Calculated properties

- Ga6AlAs7 in R3m, +3% uniaxial strain along [1-100]: DFT-PBEsol volume per atom 23.1 A^3/atom
- ordered InP0.8As0.2 in I-4: DFT-PBE volume per atom 26.9 A^3/atom
- Ge3Sn in Cm: GFN1-xTB (tight binding) volume per atom 26.2 A^3/atom
- intermetallic CuZr in R-3m: MACE-MPA-0 (machine-learned potential) volume per atom 18.4 A^3/atom
- ordered ZnS0.5Te0.5 in P3m1, -0.75% biaxial strain parallel to (11-20): DFT (LDA) volume per atom 22.7 A^3/atom
- beta-Y2Si2O7 in C2/m: DFT-PBEsol volume per atom 13.0 A^3/atom; vs measured: volume = 12.91 Å³/atom (100 K, diffraction)
- ordered InP0.5Sb0.5 in Pmm2: DFT-PBE volume per atom 31.2 A^3/atom
- intermetallic Au4PbBi in F-43m, +0.8% biaxial strain parallel to (001): MACE-MPA-0 (machine-learned potential) volume per atom 22.5 A^3/atom
- ZrGe2SiO8 in C2, -3% biaxial strain parallel to (001): SevenNet-l3i5 (machine-learned potential) volume per atom 17.4 A^3/atom
- barium aluminum zirconium oxide BaAl2ZrO6 in R32: SevenNet-0+D3(BJ) (machine-learned potential) volume per atom 10.9 A^3/atom
- magnesium zinc oxide Mg2ZnO3 in P3m1: DFT-PBEsol volume per atom 11.9 A^3/atom
- TiCSi2O8 in P3: MACE-MPA-0+D3(BJ) (machine-learned potential) volume per atom 15.0 A^3/atom
- indium mononitride (InN): DFT-PBE volume per atom 16.0 A^3/atom; vs measured: volume = 15.39 Å³/atom (diffraction)
- cadmium mercury zinc sulfide CdHg2Zn2S5 in Imm2, +1.5% biaxial strain parallel to (010): PET-MAD-S 1.6 (machine-learned potential) volume per atom 23.5 A^3/atom
- intermetallic MnFe2Co2 in Fmmm, -2% biaxial strain parallel to (001): DFT-PBE volume per atom 10.9 A^3/atom
- ordered CdS0.8Se0.2 in Cm, +3% biaxial strain parallel to (010): DFT-r2SCAN volume per atom 26.9 A^3/atom
- SnSiS2Te2 in Pm: DFT (LDA) volume per atom 23.8 A^3/atom
- gallium sesquioxide (Ga2O3) in R3m: CHGNet 0.3.0 (machine-learned potential) volume per atom 10.7 A^3/atom; vs measured: Ga2O3 (C2/m): volume = 10.44 Å³/atom (273 K, diffraction)
- ZrGe2N4 in R3m: PET-OMAD-S+D3(BJ) (machine-learned potential) volume per atom 11.1 A^3/atom
- titanium vanadium germanide TiVGe4 in F222, [100] axis strained uniaxially by +0.8%: PET-MAD-S 1.6 (machine-learned potential) volume per atom 15.1 A^3/atom
- zirconium lead oxide Zr2PbO3 in P-6m2, under 3 GPa: PET-OMat-S (machine-learned potential) volume per atom 14.7 A^3/atom
- HAuO2 in Pmn2_1, under 10 GPa: DFT-PBE volume per atom 9.6 A^3/atom
- Ga6P3As2Sb in Cm, -1% biaxial strain parallel to (010): MACE-MPA-0+D3(BJ) (machine-learned potential) volume per atom 22.1 A^3/atom
- GeSi3O8 in Cmmm, -1.5% biaxial strain in the (010) plane: PET-MAD-S 1.6 (machine-learned potential) volume per atom 7.9 A^3/atom
- silicon(IV) oxide (SiO2) in Fddd, [100] axis strained uniaxially by -0.5%: BKS (force field) volume per atom 13.7 A^3/atom; vs measured: unstrained SiO2 (P3221): volume = 12.56 Å³/atom (298 K, diffraction)
- β-tritin tetranitride: DFT-PBEsol volume per atom 16.6 A^3/atom
- L12 LaSn3 in Pm-3m: MACE-MPA-0 (machine-learned potential) volume per atom 27.7 A^3/atom; vs measured: volume = 27.34 Å³/atom (diffraction)
- intermetallic TaWCo6 in P-6m2: MACE-MPA-0 (machine-learned potential) volume per atom 11.9 A^3/atom
- ordered MoS0.5Se1.5 in P-3m1, +1.5% biaxial strain parallel to (0001): r2SCAN+D3(BJ) volume per atom 20.2 A^3/atom
- 4H-gold, [0001] axis strained uniaxially by +1.5%: PET-MAD-S 1.6 (machine-learned potential) volume per atom 17.9 A^3/atom; vs measured: unstrained Au (Fm-3m): volume = 16.88 Å³/atom (293 K, diffraction)
- AsMn2SbO6 in R3m: DFT-PBE volume per atom 13.2 A^3/atom
- scandium gallium oxide ScGaO3 in I4/mcm: DFT-PBE volume per atom 10.7 A^3/atom